Within B3LYP, Al3As2Sb in P3m1 is found to have a calculated Eg^dir of 1.958 eV.

Within HSE06@PBE, CaZnF2I2 in R-3m is found to have a calculated Eg^dir of 4.793 eV.

Within HSE06@PBE, InGaAlN3 in Imm2 is found to have a calculated Eg^dir of 2.345 eV.

Experiment gives AlN (F-43m) a smallest direct gap of 5.93 eV (film, spectroscopic ellipsometry). Within HSE, aluminum nitride in P-6m2 is found to have a calculated Eg^dir of 2.710 eV.